DFT results

Calculations on W2MoSe6 (space group P3m1) with r2SCAN+rVV10 (remark: without LO-TO splitting) yield a top optical phonon of 355 cm⁻¹.

Calculations on trilithium hexafluoroferrate (Li3FeF6) (space group #33) with r2SCAN+U (remark: without LO-TO splitting) yield a top optical phonon of 616 cm⁻¹.

With r2SCAN+rVV10, we obtain for C26H20CoN10S2 (space group #12) (remark: without LO-TO splitting) a top optical phonon of 3275 cm⁻¹.

With DFT-r2SCAN, we obtain for Y4MnS7 (space group #8) (remark: without LO-TO splitting) a top optical phonon of 332 cm⁻¹.

Calculations on neodymium orthochromite (NdCrO3) (space group #62) with r2SCAN+U (remark: without LO-TO splitting) yield a top optical phonon of 721 cm⁻¹.

With DFT-r2SCAN, we obtain for Co3C (space group Pnma) (remark: without LO-TO splitting) a top optical phonon of 604 cm⁻¹.

Calculations on Cu2MoO4(SeO3) (space group #14) with r2SCAN+rVV10 (remark: without LO-TO splitting) yield a top optical phonon of 943 cm⁻¹.

Calculations on La10Si8O3 (space group #191) with DFT-r2SCAN (remark: has imaginary modes; without LO-TO splitting) yield a top optical phonon of 413 cm⁻¹.

With PBEsol+U, we obtain for CuFe5O8 (space group #216) (remark: without LO-TO splitting) a top optical phonon of 629 cm⁻¹.

Calculations on Sr2Cu2HfS5 (space group #12) with DFT-r2SCAN (remark: without LO-TO splitting) yield a top optical phonon of 337 cm⁻¹.

Calculations on AgPt(SO4)2 (space group #12) with DFT-r2SCAN (remark: without LO-TO splitting) yield a top optical phonon of 1298 cm⁻¹.

Calculations on β-silver gallate with DFT-r2SCAN (remark: without LO-TO splitting) yield a top optical phonon of 761 cm⁻¹. Experiment gives AgGaO2 (3-layer polytype, R-3m) a highest zone-centre phonon of 674 cm⁻¹ (powder, Raman).